r²SCAN run on BaTi4O9 (Pmmn), structure relaxed with r2SCAN+rVV10 (remark: of the electrons alone, at long wavelengths) finished: refractive index = 2.28, Δn = 0.0775; vs experiment: refractive index 2.41 (orthorhombic, at 589 nm, middle principal value)
r2SCAN+U+rVV10 with independent particles and r2SCAN+U+rVV10's gap, at 589 nm run on FeBr2 (P-3m1), r2SCAN+U+rVV10 relaxed structure finished: refractive index = 2.16, Δn = 0.130
revPBE+D3 run on scheelite-type SrMoO4 (remark: of the electrons alone, at long wavelengths) finished: refractive index = 1.89, Δn = 0.00261; vs experiment: refractive index 1.91 (at 589 nm)
r2SCAN with spin-orbit coupling run on InP, structure relaxed with r2SCAN+rVV10 (remark: by independent particles and with the shift to HSE06's gap, at long wavelengths) finished: refractive index = 3.01, Δn = 0.000; vs experiment: refractive index 3.17 (at 1500 nm)
HSE run on cristobalite-type BPO4 (I-4) (remark: of the electrons alone, at long wavelengths) finished: refractive index = 1.57, Δn = 0.00447; vs experiment: refractive index 1.597 (high-cristobalite type, at 589 nm, mean index), size of the birefringence 0.0052 (at 1014 nm)
r2SCAN+D3 run on chalcopyrite CdGeP2 (remark: of the electrons alone, at long wavelengths) finished: refractive index = 3.27, Δn = 0.0180; vs experiment: refractive index 3.15 (chalcopyrite, at 10600 nm), size of the birefringence 0.0551 (at 850 nm, optically positive, prism)
revPBE run on α-Na2MoO4 (remark: of the electrons alone, at long wavelengths) finished: refractive index = 1.66, Δn = 0.000; vs experiment: refractive index 1.714 (powder, at 589 nm, grain immersion)
r2SCAN+rVV10 with independent particles and HSE06's gap, at long wavelengths run on zinc-blende AgI, structure relaxed with r2SCAN+rVV10 finished: refractive index = 2.15, Δn = 0.000; vs experiment: refractive index 2.22 (sphalerite, at 589 nm); AgI (iodyrite, P63mc): size of the birefringence 0.01 (single crystal, at 589 nm)
r2SCAN+U with independent particles and HSE06's gap, at 589 nm run on ilmenite-type NiTiO3, r2SCAN+U relaxed structure finished: refractive index = 2.32, Δn = 0.137
PBE0 run on Sr5Nb4O15 (P-3c1) (remark: of the electrons alone, at long wavelengths) finished: refractive index = 2.05, Δn = 0.126
B3LYP run on ZnWO4 (P2/c) (remark: of the electrons alone, at long wavelengths) finished: refractive index = 2.11, Δn = 0.160; vs experiment: refractive index 2.19 (single crystal, at 633 nm)
r2SCANh run on chalcopyrite CuGaS2 (remark: of the electrons alone, at long wavelengths) finished: refractive index = 2.58, Δn = 0.00716; vs experiment: refractive index 2.67 (chalcopyrite), size of the birefringence 0.0057 (ne < no)
RPBE run on Li3BO3 (P21/c) (remark: of the electrons alone, at long wavelengths) finished: refractive index = 1.61, Δn = 0.0830
HSEsol run on α-Na3AlF6 (remark: of the electrons alone, at long wavelengths) finished: refractive index = 1.35, Δn = 0.00162; vs experiment: refractive index 1.338, size of the birefringence 0.001 (cryolite, monoclinic, at 589 nm, maximum birefringence)
BLYP run on RbCoF3 (Pm-3m) (remark: of the electrons alone, at long wavelengths) finished: refractive index = 1.74, Δn = 0.000; vs experiment: refractive index 1.504 (powder, at 589 nm, grain immersion)
r2SCAN+D3 run on barite-type KClO4 (remark: of the electrons alone, at long wavelengths) finished: refractive index = 1.49, Δn = 0.00400; vs experiment: refractive index 1.4737 (orthorhombic, anisotropic crystal)
PBE0 run on columbite MgNb2O6 (remark: of the electrons alone, at long wavelengths) finished: refractive index = 2.06, Δn = 0.166
PBE0 run on RbTiO(AsO4) (Pna21) (remark: of the electrons alone, at long wavelengths) finished: refractive index = 1.80, Δn = 0.0741; vs experiment: refractive index 1.8294 (at 633 nm, least principal value), size of the birefringence 0.0782 (at 1064 nm)
r2SCAN+D3 run on β-Ga2O3 (C2/m) (remark: of the electrons alone, at long wavelengths) finished: refractive index = 1.94, Δn = 0.0321; vs experiment: refractive index 1.93
DFT-LDA run on ZnTe (remark: of the electrons alone, at long wavelengths) finished: refractive index = 3.02, Δn = 0.000; vs experiment: refractive index 2.91 (cubic (-43m), at 700 nm)
PBE+D3 run on MgO (remark: of the electrons alone, at long wavelengths) finished: refractive index = 1.79, Δn = 0.000; vs experiment: refractive index 1.736 (fcc, at 589 nm)
revPBE+D3 run on BaY2ZnO5 (Pnma) (remark: of the electrons alone, at long wavelengths) finished: refractive index = 2.13, Δn = 0.0255
r2SCAN+D3 run on cubic CeO2 (remark: of the electrons alone, at long wavelengths) finished: refractive index = 2.63, Δn = 0.000; vs experiment: refractive index 2.2 (fluorite, infrared)
r2SCANh run on β-CdP2 (P43212) (remark: of the electrons alone, at long wavelengths) finished: refractive index = 2.88, Δn = 0.0949; vs experiment: refractive index 3.281 (single crystal, at 632.8 nm, along c, 293 K)
B3LYP run on CoNb2O6 (Pbcn) (remark: of the electrons alone, at long wavelengths) finished: refractive index = 2.22, Δn = 0.124
r2SCAN+D3 run on SrGeO3 (Pm-3m) (remark: of the electrons alone, at long wavelengths) finished: refractive index = 2.06, Δn = 0.000
HSE run on Ba2TbNbO6 (I4/m) (remark: of the electrons alone, at long wavelengths) finished: refractive index = 2.06, Δn = 0.0134
GGA-PBEsol run on tetragonal AgGaS2, structure from r2SCAN relaxation (remark: on the structure from r²SCAN, of the electrons alone, at long wavelengths) finished: refractive index = 2.71, Δn = 0.0609; vs experiment: refractive index 2.4 (chalcopyrite), size of the birefringence 0.054 (ne < no)
r²SCAN run on CaV2O6 (C2/m), structure relaxed with r2SCAN+D4 (remark: of the electrons alone, at long wavelengths) finished: refractive index = 1.93, Δn = 0.248
GGA-PBEsol run on α-BiB3O6 (C2), on the r2SCAN structure (remark: on the structure from r²SCAN, of the electrons alone, at long wavelengths) finished: refractive index = 1.88, Δn = 0.196; vs experiment: refractive index 1.8111 (at 589 nm, middle principal value)
GGA-PBEsol run on rock-salt SrO (Fm-3m) (remark: of the electrons alone, at long wavelengths) finished: refractive index = 1.97, Δn = 0.000; vs experiment: refractive index 1.87 (at 589.3 nm, 293 K)
r²SCAN run on calcite (CaCO3), structure relaxed with r2SCAN+D4 (remark: of the electrons alone, at long wavelengths) finished: refractive index = 1.62, Δn = 0.172; vs experiment: refractive index 1.63 (powder, filler pigment), size of the birefringence 0.172 (calcite, at 589 nm)